Simulation summary

formula; space group; case; measured; theory; remark; result
Sc2SbTe; R3m, #160; -; -; DFT (r2SCAN); -; "phonon-limited basal-plane resistivity at 300 K 43.81 micro-ohm cm; phonon-limited resistivity along the c axis at 300 K 139.5 micro-ohm cm; electron-phonon coupling constant λ 0.352; electron MFP at 300 K 4.017 nm"
Hf2Nb2VN5; P3m1, #156; -; -; DFT (LDA); -; electronic density of states near the Fermi level (within about 0.2 eV) 0.363 states/eV per atom
CrSi2-type TaGe2; -; -; volume 15.79 Å³/atom (diffraction); PET-OMAD-S (machine-learned potential); -; average volume per atom 15.8 Å^3/atom
In2Sc3P4N; Cm, #8; -; -; hybrid DFT (HSE06); doubtful: it includes the strain energy of another functional's geometry; enthalpy of formation -0.89 eV atom⁻¹
Li2CdCl2Br2; Cmmm, #65; -; -; PET-MAD-S 1.6 (machine-learned potential); -; minimum optical phonon frequency ω_min at the Γ point (imaginary modes negative) 60.42 1/cm
SrMgCdN2; I4mm, #107; -; -; HSE12s; -; average volume per atom 17.3 Å^3/atom
Li2NbBiO6; R-3, #148; -; -; DFT (PBEsol); without LO-TO splitting; highest-frequency Γ mode without LO–TO splitting 752 1/cm
SnCl3Br; Pmn21; at 4.5 GPa; -; HSE06+D3; -; calculated energy band gap 3.86 eV